First-principles data

At the DFT-PBEsol level, Al2Zn3O6 (R3m, no. 160) shows a me* of 0.28 m0. At the vdW-DF2 level, ordered W0.5Mo0.5O3 (Amm2, no. 38) (external pressure of 4.5 GPa) shows a volume of 14.4 Å3/atom. According to DFT-PBE, SnHfSi2O8 (I-4m2, no. 119) has a volume of 11.1 Å3/atom. At the MACE-MPA-0 (machine-learned potential) level, ordered Rb0.5K0.5Cl (P4/mmm, no. 123) (uniaxial strain ∥ [100]: +1.5%) shows an E_strain of 0.576 meV per atom and a tension-positive uniaxial stress of 0.353 GPa. According to DFT-PBEsol, Li2SbNbS6 (R-3, no. 148) has a ρ of 3.619 g/cm^3, a ⟨dNN⟩ of 2.436 angstrom, a unit cell dimension a of 6.275 angstrom, a c-axis lattice parameter of 16.99 angstrom and an average distance from the Sb site to its 6 nearest neighbors of 2.535 angstrom. According to DFT-r2SCAN, alpha-Hf (+1.5% biaxial strain parallel to (10-10)) has a lowest zone-center optical phonon frequency (negative if imaginary) of 77.95 cm^-1. Experimentally, Mg0.5Zn0.5O (alloy, P63mc) has a band gap of 4.5 eV (film). At the DFT-r2SCAN level, ordered Mg0.5Zn0.5O (R3m, no. 160) shows a computed lowest direct bandgap of 1.991 eV. At the DFT-PBE level, NbTaLi2S6 (R3, no. 146) (+1% biaxial strain parallel to (0001)) shows a lattice strain perpendicular to the (0001) planes of -0.694 %. When GeO2 (P42/mnm) is measured, the formation enthalpy is -138.6 kcal/mol (tetragonal, 298 K). At the AM05 level, rutile GeO2 (P42/mnm, no. 136) (remark: doubtful: it includes the strain energy of another functional's geometry) shows an enthalpy of formation of -1.64 eV per atom. At the DFT-PBEsol level, AlLiBa2O4 (P4/mmm, no. 123) shows an enthalpy of formation of -2.56 eV per atom. As measured, ZnCu2SiS4 (α) has a band gap of 3.0 eV (approximate value). According to PBE+D3, stannite-type ZnCu2SiS4 has a computed band-gap energy of 1.44 eV. According to DFT-PBEsol, delafossite CuInO2 (R-3m) (+1% biaxial strain in the (10-10) plane) (remark: doubtful: the gap is so narrow that the bands may be inverted) has a me* of 0.48 m0. At the SevenNet-0 (machine-learned potential) level, LuInO3 (P63/mmc) shows an energy relative to the C2/m phase of -25.34 meV per atom. At the r2SCAN+D3(BJ) level, NbAlAs2Br2 (P2/m, no. 10) shows a unit cell dimension a of 6.438 angstrom, a b-axis lattice constant of 3.170 angstrom, a c-axis lattice parameter of 6.792 angstrom, a ρ of 5.156 g/cm^3, a ⟨dNN⟩ of 2.593 angstrom and a conventional-cell β of 93.71 °. In the lab, unstrained NbN (Fm-3m) shows a Debye temperature of 363 K (calorimetric, heat capacity). In the lab, unstrained NbN (hexagonal epsilon-NbN, P63/mmc) shows a longitudinal speed of sound of 8.77 km/s (ceramic, 300 K, ultrasonic interferometry) and a transverse speed of sound of 4.91 km/s (ceramic, 300 K, ultrasonic interferometry). According to PET-OMAD-S (machine-learned potential), NbN (Fm-3m, no. 225) (in the ZrN lattice) has a longitudinal sound velocity vl (polycrystalline) of 6.352 km/s, a speed of sound (shear waves, polycrystal) of 3.460 km/s and an elastic Debye temperature θD of 505.0 K. In the lab, Sb2Se3 (Pnma) shows a volume of 26.92 Å³/atom (diffraction). According to r2SCAN+D3(BJ), Sb2Se3 (C2/m) has a volume of 28.1 Å3/atom.